Np3 Pa1 Rb3 S8 (space group R-3m, No. 166) was studied in r2SCAN+rVV10, where its mean electron mass equals 0.62 m_e. B4 Rh15 Y5 (space group P4/mmm, No. 123) was studied in DFT (r2SCAN), where its hydrostatic bulk modulus equals 190 GPa. Br2 S1 Sc2 Se1 (space group Pmm2, No. 25) was studied in r2SCAN+rVV10, where its energy of formation equals -2.03 eV/atom. S3 Se1 V1 Y1 (space group P-1, No. 2) was studied in r2SCAN+rVV10, where its electron mass within layers equals 1.6 m_e, its electron density of states mass equals 3.8 m_e, its effective density of conduction states at 300 K equals 1.8e+20 per cm³, its distance to the next conduction band equals 0.26 eV, its hole mass equals 1.9 m_e and its hole mass within layers equals 1.6 m_e. RuAgSn4 (space group I4/mcm) was studied in DFT (r2SCAN), where its unscreened plasma energy of free electrons equals 3.60 eV, its least unscreened plasma energy over polarisations equals 3.46 eV, its lowest plasmon equals 13.89 eV, its sunlight absorbed by an opaque piece equals 45 %, its daylight through a 10 nm film equals 15 % and its width of hyperbolic range equals 0.00 eV. Ba2 Ge6 Sr1 (space group Immm, No. 71) was studied in DFT (r2SCAN), where its elastic constant (C11) equals 54.7 GPa, its elastic constant (C12) equals 27.0 GPa, its elastic constant (C13) equals 11.3 GPa, its elastic constant (C22) equals 97.6 GPa, its elastic constant (C23) equals 28.7 GPa and its elastic constant (C33) equals 61.6 GPa. Within DFT (r2SCAN), Cu2 Ga2 Sc2 Y1 (space group R-3m, No. 166) is found to have a colour CIELAB (L*) of 76, a colour CIELAB (a*) of -3, a colour CIELAB (b*) of 10 and a colour CIELAB (C*) of 10. Al1 O4 Si1 Tl1 (space group Pnma, No. 62) was studied in hybrid DFT (HSE06), where its calculated band gap equals 4.82 eV. Within hybrid DFT (HSE06), Ba2Zr6PCl17 (space group I4/m) is found to have a calculated band gap of 0.84 eV. Within r2SCAN+rVV10, Ag1 Br6 K2 Ru1 (space group R-3m, No. 166) is found to have a volume of 29.4 Å³/atom. Within r2SCAN shifted to the HSE06 gap, NaSr3Gd(PO4)3F (space group P-3) is found to have a refractive index at long wavelengths of 1.61, an electronic permittivity of 2.60, a refractive index at 589 nm of 1.62, a birefringence at long wavelengths of 0.010, a birefringence at 589 nm of 0.010 and a Abbe number of 90. Ir3 Sb4 U3 (space group I-43d, No. 220) was studied in DFT (r2SCAN), where its energy of formation equals -0.68 eV/atom. Ti3Nb2In2 (space group C2/m) was studied in DFT (r2SCAN), where its field gradient Vzz (Nb) equals 3.61 ×10²¹ V/m², its field gradient's asymmetry (Nb) equals 0.06, its quadrupole coupling size (Nb) equals 27.9 MHz, its highest NQR line (Nb) equals 4.65 MHz, its field gradient Vzz (In) equals -5.15 ×10²¹ V/m² and its field gradient's asymmetry (In) equals 0.06. Within DFT (r2SCAN), Ir1 Pd2 Sn4 (space group R-3m, No. 166) is found to have a nearest neighbours (Pd–Sn) of 2.67 Å and a nearest neighbours (Ir–Sn) of 2.72 Å. Pd3 Sc4 (space group R-3m, No. 166) was studied in DFT (r2SCAN), where its energy of formation equals -0.74 eV/atom. ZnC2O4N4H6 (space group Pc, No. 7) was studied in r2SCAN+rVV10, where its volume equals 8.2 Å³/atom. Measurements on it find a volume of 8.71 Å³/atom (diffraction).